{"compound": "Ca3In2O6", "space_group": "I4/mmm", "system": "at 12 gigapascals", "method": "RS-DDH", "strong-absorption edge at α = 10 × 10⁴ cm⁻¹ [eV]": 5.123, "optical reflectance for 589 nm light [%]": 8.888, "n(589 nm)": 1.849, "imaginary part of the refractive index at 589 nm": 0.000, "n(193 nm)": 2.153, "imaginary part of the refractive index at 193 nm": 0.192}
{"compound": "ordered Sn0.5Si3Ge2.5C", "space_group": "R3m", "method": "PET-OMAD-S (machine-learned potential)", "incompressibility [GPa]": 90}
{"compound": "Al6CuIr", "space_group": "P-6m2", "method": "r2SCAN", "formation energy from the elements [eV atom⁻¹]": -0.3}
{"compound": "ferruccite (sodium fluoroborate)", "lab value": "a = 6.842, b = 6.272, c = 6.795 Å (293 K, synchrotron powder XRD, on the paper's own axes), density 2.47 g/cm³ (orthorhombic, 293 K)", "method": "PBEsol", "length of lattice vector a [Å]": 6.829, "length of lattice vector b [Å]": 6.170, "c lattice constant [Å]": 6.835, "calculated density [g/cm3]": 2.533, "average nearest-neighbour interatomic distance [Å]": 1.559, "d_min(Na–first shell) [Å]": 2.305}
{"compound": "Br5Hf2O", "space_group": "I4/mmm", "method": "HSE06", "electronic DOS in a window of about ±0.2 eV centered on the Fermi energy [states/eV per atom]": 0.264}
{"compound": "Mn3C4", "space_group": "Immm", "system": "on the lattice of Mn3B4", "method": "PBEsol", "average nearest-neighbour interatomic distance [Å]": 1.825, "average distance from the C site to its first coordination shell [Å]": 1.873}
{"compound": "Co3GeHf3Si2", "space_group": "P-6", "method": "LAK", "remark": "doubtful: it includes the strain energy of another functional's geometry", "formation energy from the elements [eV atom⁻¹]": -0.5}
{"compound": "O9Sr3Ti2Zr", "space_group": "P-3m1", "method": "rigid-ion Morse (force field)", "Hill shear modulus [GPa]": 92.40, "Hill-averaged Young's modulus [GPa]": 234.7, "C11 [GPa]": 297.7, "C12 [GPa]": 110.1, "C13 [GPa]": 102.4, "C33 [GPa]": 307.3}
{"compound": "FeO4Ru", "space_group": "I4_1md", "system": "lattice fixed to that of FeSbO4", "method": "LDA", "electronic DOS in a window of about ±0.4 eV centered on the Fermi energy [states/eV per atom]": 0.727, "largest on-site spin moment [Bohr magnetons]": 3.142}
{"compound": "La3Ag2NiGa2Sn", "space_group": "Ima2", "method": "MACE-MPA-0 (machine-learned potential)", "Hill shear modulus [GPa]": 27.45, "Hill-averaged Young's modulus [GPa]": 71.43, "highest phonon frequency at q = 0 for the cell used in the calculation [1/cm]": 164.6, "ΔE relative to the Amm2 configuration [meV atom⁻¹]": -0.733, "Poisson's ratio (Hill)": 0.301, "longitudinal sound speed in the polycrystalline material [km s⁻¹]": 3.594}
{"compound": "Al3BGaP5", "space_group": "R3m", "method": "PET-MAD-S 1.6 (machine-learned potential)", "Hill shear modulus [GPa]": 54.57, "Hill-averaged Young's modulus [GPa]": 136.1, "C11 [GPa]": 162.3, "C12 [GPa]": 52.88, "C13 [GPa]": 43.60, "C33 [GPa]": 203.0}
{"compound": "C6CrNb2Ta3", "space_group": "P3m1", "method": "optB86b-vdW", "electronic DOS in a window of about ±0.4 eV centered on the Fermi energy [states/eV per atom]": 0.400, "electron spin polarization in an energy window around E_F [%]": 14.73, "largest on-site spin moment [Bohr magnetons]": 1.750}